DFT results

| Formula | Space group | Case | Theory | Remark | Calculated bandgap energy [eV] | measured |
|---|---|---|---|---|---|---|
| SrAl2Si2 | P-3m1, trigonal | (10-11) surface, 13.1 Å film | PBE+D3 | - | 0.00 | - |
| NbV | - | (100)-oriented film, about 8 Å thick, with W for the outermost V | PBEsol | doubtful | 0.00 | - |
| chalcopyrite MgSnAs2 | I-42d, tetragonal | (110) surface, 4.3 Å film | PBEsol | - | 1.26 | - |
| cubic perovskite LAO | - | - | HSE06@PBE | - | 5.16 | LaAlO3 (amorphous): band gap 5.6 eV |
| InAlO3 | R32, rhombohedral | - | HSE06 | - | 4.42 | - |
| HZO | Pmmn, orthorhombic | - | LAK | - | 4.92 | - |
| Bi5SbSe9 | - | nanosheet | PBEsol | - | 0.71 | - |
| titanium dioxide | P3_121, trigonal | - | PBE | - | 3.37 | TiO2 (phase not stated): band gap 3.0 eV (bulk) |
| Pb2SnSe2Te | Imm2 | (100) surface, 8.7 Å film | HSE06 | - | 1.09 | - |
| Na2LiSbO4 | P-6m2, hexagonal | (11-20) surface, 9.0 Å film | PBE+D3(BJ) | - | 0.00 | - |
| yttria | R-3c, rhombohedral | - | r²SCAN | - | 5.08 | Y2O3 (bixbyite, Ia-3): band gap 5.5 eV |
| zinc-blende boron phosphide | - | - | HSE06 | - | 1.97 | band gap 2.1 eV (indirect) |
| KLaTiO4 | P4/nmm, tetragonal | (100) surface, 5.7 Å film | PBEsol | - | 2.38 | bulk KLaTiO4 (P4/nmm): band gap 4.09 eV (powder) |
| 4H-germanium | - | (0001) surface, 19.7 Å film, hydrogen-capped | PBE0 | - | 1.41 | - |
| Si3GeSn2 | Imm2, orthorhombic | - | r²SCAN | - | 0.33 | - |
| ScCu2AlO4 | P-3m1, trigonal | (11-20) surface, 7.5 Å film | LDA | - | 1.74 | - |